PBE+D3 predicts that a neutral Sb-on-Bi antisite (site 1 of 2) in a sheet of Bi2InSbTe6 (20-atom cell) (remark: doubtful) has an ionization potential of 5.21 eV.
DFT (r2SCAN) predicts that neutral antisite Nb on the Ti sublattice in TiNbRu₄Al₂ [R3̄m] (32-atom supercell) has a mean outward shift of the defect site's first shell of neighbours of 0.007 Å and a largest shift of a host atom of 0.020 Å.
MACE-MPA-0 (machine-learned potential) predicts that a Sn substitutional on As in famatinite-type Cu₃AsSe₄ (1-in-4 replacement) has a substitution energy of -1.09 eV.
DFT-LDA predicts that an orthorhombic NiSi(001) slab [Pnma] (5.5-Å-thick slab) has a surface energy of 2.15 J/m².
DFT (PBE) gives a Ni₃Pd(100) slab [Pmmn] (4.2-Å-thick slab) a surface energy of 1.58 J/m².
DFT-LDA gives an ordered Mg₀.₈Zn₀.₂O(100) slab [C2/m] (17.2-Å-thick slab) an electron affinity of 4.50 eV.
DFT (PBE) predicts that HfZr₂N₃ [I4/mmm] has a bulk modulus of 255 GPa.
hybrid DFT (HSE06) predicts that ordered PbS₀.₅Se₀.₅ [P4/nmm] has a calculated smallest direct gap of 0.694 eV. Experiment gives PbS0.5Se0.5 (alloy, Fm-3m) a band gap of 0.33 eV (300 K).
DFT-LDA gives an ordered CdS₀.₆Se₀.₄(100) slab [I4̄m2] (6.3-Å-thick slab) (remark: doubtful: it includes the strain energy of another functional's geometry) a surface energy of 0.55 J/m².
DFT (PBEsol) predicts that FeCo₂Ni [R3m] has a density of states within about 0.4 eV of the Fermi level of 1.081 states/eV per atom, a spin polarisation near the Fermi level of -58.71 % and a largest spin moment on one atom of 2.482 μB.
DFT (PBEsol) predicts that Hf3TiSi2Ge2 [Fmmm] (remark: doubtful: the cell and its end members may not have kept one structure) has an energy of mixing from Ti2SiGe and Hf2SiGe in the Pmmm structure of 16.75 meV/atom.
PET-MAD-S 1.6 (machine-learned potential) gives an In₄GaP₃Sb₂(112̄0) slab [R3m] (6.4-Å-thick slab) a surface energy of 0.54 J/m².